DFT results

Li2TaO3 (space group Pc)
functional: r2SCAN meta-GGA
theoretical band gap: 1.59 eV

Cu3IrO5 (space group P21/c)
functional: r2SCAN meta-GGA
remark: without spin-orbit coupling
theoretical band gap: 0.19 eV

ZrSn2Se6 (space group P3m1)
functional: r²SCAN+rVV10
theoretical band gap: 0.71 eV

NiAl3SiN5 (space group P21)
functional: r2SCAN meta-GGA
theoretical band gap: 0.94 eV

Sb2TeSe2 (space group R3m)
functional: HSE06 hybrid DFT
theoretical band gap: 0.64 eV

In2HfO5 (space group C2/c)
functional: r2SCAN meta-GGA
theoretical band gap: 3.09 eV

HgAs2S4 (space group P1)
functional: HSE06 hybrid DFT
theoretical band gap: 2.47 eV

GaAlO3 (space group Pna21)
functional: HSE06 hybrid DFT
theoretical band gap: 5.45 eV
observed: GaAlO3 (alloy, R-3c): band gap = 6.45 eV (film, XPS energy-loss onset)

FeCoRhSbAs4 (space group Cmc21)
functional: r²SCAN+rVV10
theoretical band gap: 0.00 eV

ZrIrBi (space group F-43m)
functional: HSE06 hybrid DFT
theoretical band gap: 0.91 eV

MgInO2 (space group Pmmn)
functional: r2SCAN meta-GGA
theoretical band gap: 1.32 eV

CrVO4-type AlPO4
functional: DD-RSH-CAM
theoretical band gap: 9.65 eV
observed: AlPO4 (phase not stated): optical gap = 8.1 eV

SrAlO2F (space group P-421m)
functional: r2SCAN meta-GGA
theoretical band gap: 4.01 eV

Mn2FeAl8 (space group Cmcm), spin polarisation off
functional: r2SCAN meta-GGA
theoretical band gap: 0.00 eV

Co3MnSe4 (space group I4/mmm)
functional: r²SCAN+rVV10
theoretical band gap: 0.40 eV

Ag5TiS4 (space group Cm)
functional: r²SCAN+rVV10
theoretical band gap: 0.00 eV

CoO(OH) (space group Pnma)
functional: HSE06 hybrid DFT
theoretical band gap: 4.00 eV

La2Cu2O5 (space group Pbam)
functional: r²SCAN+U
theoretical band gap: 1.40 eV

MgCr2ZrTe5 (space group P21/m)
functional: r²SCAN+rVV10
theoretical band gap: 0.00 eV

Zn3CoO4 (space group P3m1)
functional: r²SCANh
theoretical band gap: 1.34 eV

Sc2Ta3Ir5 (space group Pmma)
functional: r2SCAN meta-GGA
theoretical band gap: 0.00 eV

BaLa2Ga2As4 (space group C2/c)
functional: r2SCAN meta-GGA
theoretical band gap: 0.23 eV

Ni2Ir2S5 (space group C2/c)
functional: r²SCAN+rVV10
theoretical band gap: 0.00 eV

TbInSiO5 (space group Imma)
functional: r2SCAN meta-GGA
remark: 4f levels left out
theoretical band gap: 3.65 eV

Ag4WO5 (space group I-4)
functional: HSE06 hybrid DFT
theoretical band gap: 2.31 eV

KTaS4 (space group P1)
functional: HSEsol
theoretical band gap: 2.04 eV

NbFeNiAs (space group P42/mmc)
functional: r²SCAN+rVV10
theoretical band gap: 0.00 eV

C28H26O2N8S16 (space group P-1)
functional: HSE06+D3
theoretical band gap: 1.52 eV

Be2(BO3)(NO3) (space group P1)
functional: HSE06 hybrid DFT
theoretical band gap: 5.75 eV

Mo4Si (space group P213)
functional: r2SCAN meta-GGA
theoretical band gap: 0.00 eV

PdSeO3 (space group P21/m)
functional: HSE06 hybrid DFT
theoretical band gap: 2.84 eV
observed: PdSeO3 (P21/m): optical gap = 2.71 eV (nanostructure, 2 layers, UV-vis absorption)

Sc5S6 (space group P-31c)
functional: r²SCAN+rVV10
theoretical band gap: 0.00 eV